Experiment gives MgTe (P63mc) a volume of 32.42 Å³/atom (diffraction). At the r2SCAN+rVV10 level, wurtzite magnesium telluride (space group P6₃mc) shows a cell volume per atom of 33 A^3/atom.
In experiments on GeSe (Pnma), the formation enthalpy is -50.3 kJ/mol (298.15 K, fluorine combustion calorimetry). According to r2SCAN+rVV10, germanium monoselenide (space group R3m) has a formation enthalpy of -0.2 eV per atom.
According to HSE06 with spin-orbit coupling where it matters, at 300 K, Ag1 K4 O4 P1 (space group P2₁/m) (carriers: holes) has a HSE06 hole DOS mass of 1.45 m_0.
At the HSE06 level, Nb2 Se9 (space group P1̄) shows a HSE06 Fermi surface complexity factor for electrons of 3.1, a m_e* (HSE06, lightest direction) of 0.58 m_0, a largest principal electron effective mass (HSE06) of 4.42 m_0, a smallest HSE06 direct gap between the first and second conduction bands near the band edge of 0.01 eV, an assured electron complexity factor (HSE06) of 3.1 and an assured HSE06 electron DOS effective mass of 2.68 m_0.
According to r2SCAN+U, Sr2YFeO6 (space group P21/c) has a calculated Kane energy parameter of the lowest vertical band-to-band transition of 0.00 eV, a calculated absorption onset relative to the band gap of 0.27 eV, a Δn(589 nm) of 0.050 and a real refractive index (589 nm) of 2.89.
Experiment gives As2Te3 (monoclinic, C2/m) a band gap of 1.0 eV (0 K). At the r2SCAN+rVV10 level, As2Te3 (space group Pnma) (no spin) shows a calculated VBM–CBM gap of 0.3 eV.
At the r2SCAN level, MgHf2CoNi2Sb3 (space group I-4m2) shows a crystal density of 9.23 g/cm3, an E_hull (compound itself excluded from the hull) of 3 meV per atom and an atomization energy per atom of 4.67 eV per atom.
According to derived from AMSET without the carriers' screening of phonons (r2SCAN's bands fitted to HSE06's, with spin-orbit coupling), and from the phonons' Boltzmann equation (r2SCAN+U), CsCuO (space group Cmcm) (temperature: 300) has a maximum p-type thermoelectric figure of merit at 300 K (calculated κ_L) of 0.05.
According to r2SCAN, Mg1 O8 W3 (space group P1̄) has a cell volume per atom of 11 A^3/atom.
According to HSE06, La2Be2SiO7 (space group P-421m) has a calculated direct gap E_g^dir of 6.61 eV, a calculated energy gap including spin-orbit interaction of 6.60 eV, a crystal density of 5.14 g/cm3 and an E_hull (compound itself excluded from the hull) of 2 meV per atom.
At the AMSET without the carriers' screening of phonons (r2SCAN's bands fitted to HSE06's, with spin-orbit coupling) level, Al1 Cu1 Hg2 Te4 (space group I4̄2m) (temperature: 600, bands: hse06, carriers: holes, doping: 19) shows a hole mobility at 600 K (AMSET) of 28 cm²/(V s), a hole drift mobility along the second-best axis at T = 600 K from AMSET of 28 cm²/(V s), a polar optical phonon (POP) fraction of intrinsic hole scattering at 600 K of 96 %, an inverse hole lifetime due to polar phonons in the impurity-free crystal at 600 K of 118.8 per ps, a hole drift mobility μ computed using AMSET at a carrier density of 10¹⁹ cm⁻³ and 600 K of 24 cm²/(V s) and a σ (p = 10¹⁹ cm⁻³, 600 K, AMSET) of 39 S/cm.
At the Boltzmann equation in PET-MAD, on a structure that the potential relaxed and DFT didn't level, Ac1 S1 Se1 (space group Pnma) (temperature: 300) shows a mean LTC at 300 K (phonon Boltzmann equation, machine-learned force field) of 1.41 W/mK, a phonon thermal conductivity in the direction of highest conductivity at 300 K from Boltzmann transport calculations with an ML potential of 1.70 W/mK, a Boltzmann-transport lattice thermal conductivity κ_l along the poorest-conducting direction at 300 K from a machine-learned force field of 0.95 W/mK, a κ_L anisotropy (max/min) at 300 K from the phonon BTE with an ML potential of 1.80, an average isotopically pure lattice thermal conductivity at 300 K (BTE, machine-learning potential) of 1.42 W/mK and an average fractional linewidth Γ/ω at T = 300 K from the phonon BTE with an ML potential of 3.03 %.